Computed values

defect chalcopyrite zinc thiogallate (space group I$\bar{4}$, tetragonal) by LDA => effective mass of electrons 0.21 mₑ
BN (boron nitride) (space group P$\bar{6}$m2, hexagonal), (0001) biaxial strain, ε$_∥$ = -4.5%, ε$_⊥$ = 0 by non-SCC DFTB+LJ (tight binding) (remark: doubtful) => effective mass of electrons 0.66 mₑ
AlGaN$_2$ (space group R3m, rhombohedral), (0001) biaxial strain, ε = -1.6% by PBE => effective mass of electrons 0.23 mₑ
Al$_2$AsSb (space group P$\bar{4}$m2, tetragonal) by PBEsol => effective mass of electrons 0.13 mₑ
rocksalt cesium fluoride (space group Fm$\bar{3}$m, cubic), under an applied pressure of 2 GPa by TASK => effective mass of electrons 0.57 mₑ
loellingite iron diarsenide by PBEsol (remark: doubtful: the gap is so narrow that the bands may be inverted) => effective mass of electrons 1.51 mₑ
AlN (aluminum nitride) by PW91 => effective mass of electrons 0.30 mₑ
zinc-blende ZnS (space group F-43m), at 9 GPa by AM05 => effective mass of electrons 0.19 mₑ [expt.: ZnS (F-43m) at ambient pressure: electron mass 0.2 m_e (infrared cyclotron resonance in pulsed fields)]
anti-CdCl2-type cesium oxide, under an applied pressure of 4.5 GPa by PBEsol => effective mass of electrons 0.32 mₑ
fluorite cadmium fluoride (space group Fm$\bar{3}$m, cubic) by GLLB-SC => effective mass of electrons 0.47 mₑ [expt.: electron mass 0.4 m_e]
AsBGaSb (space group R3m, rhombohedral) by PBEsol => effective mass of electrons 0.29 mₑ
β-lithium nitride (space group P6$_3$/mmc, hexagonal) by PBEsol+SOC => effective mass of electrons 0.33 mₑ
rocksalt barium telluride (space group Fm$\bar{3}$m, cubic), (110) biaxial strain, ε = +2% by PBE+D3(BJ) (remark: doubtful) => effective mass of electrons 0.29 mₑ
GaP (gallium phosphide), (001) biaxial strain, ε = +0.5% by PBEsol => effective mass of electrons 0.33 mₑ [expt.: unstrained GaP (F-43m): electron mass 0.35 m_e (298 K)]
Al$_2$BP$_3$ (space group I$\bar{4}$m2, tetragonal), uniaxial strain ε = +0.5% along [100] by r2SCAN => effective mass of electrons 0.34 mₑ
GeO$_4$Si (space group I4$_1$md, tetragonal) by PBEsol => effective mass of electrons 0.34 mₑ
BaCu2Se2 (space group I4/mmm) by r2SCAN+SOC => effective mass of electrons 0.26 mₑ
B$_2$NP (space group P$\bar{4}$m2, tetragonal), (001) biaxial strain, ε = -0.5% by PBEsol (remark: doubtful) => effective mass of electrons 0.31 mₑ
Ag$_3$Br$_4$Li (space group Pm$\bar{3}$m, cubic) by PBE => effective mass of electrons 0.21 mₑ
Li$_2$MgO$_2$ (space group P$\bar{3}$m1, trigonal) by PBE+D3(BJ) => effective mass of electrons 0.54 mₑ
Rb2AgBiCl6 (space group Fm-3m) by PBEsol => effective mass of electrons 0.37 mₑ
MgO$_2$Zn (space group P4/mmm, tetragonal), (001) biaxial strain, ε = +2.4% by MS2 => effective mass of electrons 0.22 mₑ
KS$_2$Y (space group R$\bar{3}$m, rhombohedral) by r2SCAN => effective mass of electrons 0.57 mₑ
Be$_2$HgS$_3$ (space group P3m1, trigonal) by PBEsol => effective mass of electrons 0.23 mₑ
Cl$_3$Cs$_4$I (space group Im$\bar{3}$m, cubic) by PBE => effective mass of electrons 0.35 mₑ
K4H3Cl (space group Pm-3m) by PBEsol => effective mass of electrons 0.52 mₑ
antifluorite lithium sulfide (space group Fm$\bar{3}$m, cubic) by PBE => effective mass of electrons 0.40 mₑ
AlBN$_2$ (space group P$\bar{4}$m2, tetragonal), (110) biaxial strain, ε = +1% by PBEsol => effective mass of electrons 0.43 mₑ
cristobalite-type boron arsenate by LDA => effective mass of electrons 0.66 mₑ
KLuS$_2$ (potassium lutetium sulfide) (space group R$\bar{3}$m, rhombohedral) by PBE => effective mass of electrons 0.54 mₑ
B2AsSb (space group R3m), -1.5% uniaxial strain along [0001] by PBE+D3 => effective mass of electrons 0.31 mₑ
GeSi$_3$ (space group R3m, rhombohedral) by PBEsol => effective mass of electrons 0.26 mₑ